Computed values

MgHg3S4 [P3m1]
functional: r2SCAN+D3(BJ)
atomic volume: 25 Å³/atom

Hf2TaReS4Se4 [C2/m]
functional: r2SCAN+rVV10
atomic volume: 22 Å³/atom

Ir [I4/mmm]
functional: PET-OMAD-S (machine-learned potential)
atomic volume: 14 Å³/atom
experiment: Ir (Fm-3m): volume = 14.15 Å³/atom (diffraction)

Al2In2PAsSb2 [Fmm2], +2% uniaxial strain along [100]
functional: HSEsol
atomic volume: 27 Å³/atom

LaRhGe3 [Fmm2]
functional: r²SCAN
atomic volume: 20 Å³/atom

La6LuScO2 [Fm-3m]
functional: GGA-PBEsol
atomic volume: 26 Å³/atom

Pt2Cu [I4/mmm]
functional: LDA
atomic volume: 14 Å³/atom

SrPdSi3 [I4mm]
functional: HSE
atomic volume: 18 Å³/atom

Ba2Rh2Al [R-3m]
functional: HSE
atomic volume: 33 Å³/atom

NaClF [I4/mmm]
functional: r²SCAN
atomic volume: 17 Å³/atom

InPO4 [I41/amd]
functional: MS2
atomic volume: 11 Å³/atom
experiment: InPO4 (Cmcm): volume = 11.75 Å³/atom (diffraction)

HfTe [I41md]
functional: PET-OMat-S (machine-learned potential)
atomic volume: 24 Å³/atom

SrHfAu2 [P4/mmm]
functional: GGA-PBEsol
atomic volume: 23 Å³/atom

BaRu2GeP [I4mm]
functional: PET-OMat-S (machine-learned potential)
atomic volume: 21 Å³/atom

Al2TeSe4 [I4/m], -2% uniaxial strain along [110]
functional: r²SCAN
atomic volume: 27 Å³/atom

In4Al3N6As [R3m]
functional: HSE
atomic volume: 15 Å³/atom

SrZnAs [C2/m]
functional: r2SCAN+SOC
atomic volume: 25 Å³/atom

Ga3NPAs [P3m1], at 15 GPa
functional: r²SCAN
atomic volume: 16 Å³/atom

TaPtAl [Imma]
functional: r²SCAN
atomic volume: 16 Å³/atom

NaGaO2 [R-3m]
functional: vdW-DF3-opt2
atomic volume: 10 Å³/atom
experiment: NaGaO2 (Pna21): volume = 13.12 Å³/atom (diffraction)

CsY2TlSe4 [P-6m2]
functional: r²SCAN
atomic volume: 31 Å³/atom

B3 BeTe, under uniaxial strain of -0.75% in the [001] direction
functional: r²SCAN
atomic volume: 23 Å³/atom

In2B4As3N3 [P3m1]
functional: LDA
atomic volume: 12 Å³/atom

SrAg2P2 [I4/mmm]
functional: SevenNet-0 (machine-learned potential)
atomic volume: 20 Å³/atom